Simulation summary

CeO2 [I41/amd] / GGA-PBEsol / lowest zone-center optical phonon frequency (negative if imaginary): 110.9 1/cm / average electronic part of the relative permittivity: 5.698 [experiment: CeO2 (Fm-3m): electronic permittivity 5.31 (single crystal, transmissivity and reflectivity)]
TiPtS2Se2 [Pm] / SevenNet-l3i5+D3(BJ) (machine-learned potential) / lowest zone-center optical phonon frequency (negative if imaginary): 45.43 1/cm
Sr2ZrRuO6 [I4/m] / SevenNet-l3i5 (machine-learned potential) / lowest zone-center optical phonon frequency (negative if imaginary): -51.47 1/cm
SnBi2Te4, two-dimensional crystal, on the lattice of GeBi2Te4 / PET-MAD-S 1.6 (machine-learned potential) / lowest zone-center optical phonon frequency (negative if imaginary): 25.87 1/cm
AgBaLaTeO6 [F-43m] / GGA-PBE / lowest zone-center optical phonon frequency (negative if imaginary): -238.5 1/cm
Ni3AuInBi [P3m1] / PET-OMat-S (machine-learned potential) / lowest zone-center optical phonon frequency (negative if imaginary): 43.12 1/cm
Al2O3 [R3m], +1.2% uniaxial strain along [0001] / GGA-PBEsol / lowest zone-center optical phonon frequency (negative if imaginary): 224.1 1/cm
Ba3Ti2SnO9 [Amm2] / SevenNet-l3i5 (machine-learned potential) / lowest zone-center optical phonon frequency (negative if imaginary): -261.8 1/cm
ordered MoTe1.5S0.5, two-dimensional crystal / SevenNet-0 (machine-learned potential) / lowest zone-center optical phonon frequency (negative if imaginary): 51.15 1/cm
Mn3SO6 [R3] / PET-OMat-S (machine-learned potential) / lowest zone-center optical phonon frequency (negative if imaginary): 131.4 1/cm
GaAl2 [P-3m1], +3% uniaxial strain along [0001] / GGA-PBE / lowest zone-center optical phonon frequency (negative if imaginary): 54.91 1/cm
WC-type TaC / PET-MAD-S 1.6 (machine-learned potential) / lowest zone-center optical phonon frequency (negative if imaginary): 430.1 1/cm